Calculated properties

With AM05, we obtain for Ti (Im3̄m) a volume of 17 Å³/atom. In the lab, Ti (Im-3m) shows a volume of 17.68 Å³/atom (298 K, diffraction).
Calculations on titanium tin oxide (TiSn₃O₆) (P4/mmm) with SevenNet-l3i5 (machine-learned potential) (remark: without LO-TO splitting) yield a highest zone-center phonon frequency of 737 cm-1.